Experiment gives bulk VSi2 (P6222) a band gap of 0 eV (a metal, no gap). At the BLYP level, the (0001) surface of C40 VSi2 (space group P6422) (8.4 Å film) shows a calculated VBM–CBM gap of 0.00 eV. At the HSE06 level, the Y3Ru (010) surface (space group Pnma, no. 62) (4.5-Å-thick slab) shows a calculated VBM–CBM gap of 0.00 eV. At the B3LYP level, Sc2BiAlO6 (space group R-3, no. 148) shows a calculated VBM–CBM gap of 4.43 eV. Experimentally, bulk HfS2 (1T layered, P-3m1) has a band gap of 2.0 eV. At the SCAN level, a 2D sheet of 1T-HfS2 (number of layers: 4) shows a calculated VBM–CBM gap of 1.34 eV. According to r2SCAN+D3(BJ), the ordered Hg0.5Zn0.5Se (10-10) surface (space group P63mc, no. 186) (3.6-Å-thick slab) has a calculated VBM–CBM gap of 1.30 eV. According to HSE06@PBE, the (010) surface of Li2GaAlO4 (space group C2/m) (7.2 Å film) has a calculated VBM–CBM gap of 4.23 eV. As measured, bulk Ni (Fm-3m) has a band gap of 0 eV (a metal, no gap). According to r2SCAN, the Ni (111) surface (10.2-Å-thick slab) has a calculated VBM–CBM gap of 0.00 eV. At the HSE06@PBE level, Si2GeO6 (space group C2, no. 5) shows a calculated VBM–CBM gap of 6.48 eV. According to HSE06, Mg5Zn2Se7 (space group Immm, no. 71) has a calculated VBM–CBM gap of 1.03 eV. According to PBE0@PBE, the Cs2GeF6 (110) surface (space group Fm-3m, no. 225) (6.5-Å-thick slab) has a calculated VBM–CBM gap of 8.98 eV. At the rSCAN level, a 2D sheet of HfSSe (space group P3m1, no. 156) (layer count 1) shows a calculated VBM–CBM gap of 1.04 eV. According to PBE, the (001) surface of Hf2NbN3 (space group Immm) (14.2 Å film) has a calculated VBM–CBM gap of 0.00 eV. At the rev-vdW-DF2 level, TiNbGe2Si2 (space group F222, no. 22) shows a calculated VBM–CBM gap of 0.00 eV. According to vdW-DF-cx, CaH2O2 (space group P-3m1, no. 164) has a calculated VBM–CBM gap of 4.25 eV. At the PBE level, Ti3VCN (space group Imm2, no. 44) shows a calculated VBM–CBM gap of 0.00 eV. According to PBE, the BaMg2Pb2 (100) surface (space group P4/nmm, no. 129) (9.9-Å-thick slab) has a calculated VBM–CBM gap of 0.00 eV. According to LDA, a 2D sheet of Ge2RhVTe6 (space group R3, no. 146) (number of layers: 2) has a calculated VBM–CBM gap of 0.00 eV. According to PBE, CsRbMnHgF6 (space group F-43m, no. 216) has a calculated VBM–CBM gap of 1.42 eV. At the PBE level, Y2GeSiO7 (space group Cm, no. 8) shows a calculated VBM–CBM gap of 4.43 eV. Experimentally, bulk MgSiO3 (enstatite, Pbca) has a band gap of 8.8 eV (300 K, normal-incidence specular reflectance). According to HSE06@PBE, a (001) slab of high-temperature clinoenstatite (MgSiO3) (9.9-Å-thick slab) has a calculated VBM–CBM gap of 4.77 eV. According to PBEsol, YAlO3 (space group R-3c, no. 167) has a calculated VBM–CBM gap of 5.04 eV. In experiments on GeO2 (rutile, P42/mnm), the band gap is 4.68 eV. At the PBEsol level, GeO2 (space group P43212, no. 96) shows a calculated VBM–CBM gap of 3.20 eV. According to WC, the ordered AlAs0.5Sb0.5 (11-20) surface (space group R3m, no. 160) (6.2-Å-thick slab) has a calculated VBM–CBM gap of 0.00 eV. According to HSE06@PBE, Ge3CSi4O16 (space group C2) has a calculated VBM–CBM gap of 6.24 eV. When bulk RbH (Fm-3m) is measured, the optical gap is 4.91 eV (at an unstated temperature, by optical transmission). According to HSE06@PBE, the (110) surface of rock-salt RbH (space group Fm-3m) (8.4 Å film) has a calculated VBM–CBM gap of 3.06 eV. Measurements on bulk InSb (ZnS type, F-43m) find a band gap of 0.17 eV (298 K). At the PBEsol level, the InSb (010) surface (space group Pmmn, no. 59) (11.7-Å-thick slab) shows a calculated VBM–CBM gap of 0.00 eV. According to HSE06, a 2D sheet of ordered Hf0.25Zr0.75SeTe has a calculated VBM–CBM gap of 0.22 eV. At the HSE06 level, In6As5P (space group Cm) shows a calculated VBM–CBM gap of 0.34 eV. At the PBE0 level, La2YScO6 (space group Pm) shows a calculated VBM–CBM gap of 5.57 eV. According to rev-vdW-DF2, ordered Sn0.5Ge0.5Se0.25Te0.75 (space group Pm, no. 6) (remark: doubtful: the gap is so narrow that the bands may be crossed or inverted) has a calculated VBM–CBM gap of 0.09 eV. At the HSE06+D4 level, the (11-20) surface of Hg4ZnS5 (space group R3m) (6.2 Å film) shows a calculated VBM–CBM gap of 1.90 eV. According to LDA, the (10-10) surface of PdNi (space group R-3m) (4.6 Å film) has a calculated VBM–CBM gap of 0.00 eV.